Compound; Space group; experiment; Functional; Result
cesium lithium molybdenum oxide CsLiMoO4; I-4; CsLiMoO4 (F-43m): optical gap = 4.2 eV (single crystal, optical absorption edge); HSE06; calculated smallest valence-to-conduction band separation at the same k-point 6.14 eV
rubidium arsenide Rb3As; P63/mmc; -; HSE06; calculated smallest valence-to-conduction band separation at the same k-point 0.56 eV
AuBrCl2; C2/m; -; HSE06; calculated smallest valence-to-conduction band separation at the same k-point 2.04 eV
strontium copper oxide SrCu2O2; I41/amd; band gap = 3.3 eV; HSE06; calculated smallest valence-to-conduction band separation at the same k-point 3.19 eV
technetium phosphide TcP3; Pnma; -; HSE06; calculated smallest valence-to-conduction band separation at the same k-point 0.94 eV
K2SrZnBi2 intermetallic; R-3m; -; HSE06; "calculated smallest valence-to-conduction band separation at the same k-point 1.31 eV; density ρ 4.54 g cm⁻³; E_hull (compound itself excluded from the hull) 82 meV per atom"
KNO3; P63mc; -; HSE06; calculated smallest valence-to-conduction band separation at the same k-point 4.84 eV
barium zinc oxide BaZnO2; P3121; -; HSE06; calculated smallest valence-to-conduction band separation at the same k-point 3.96 eV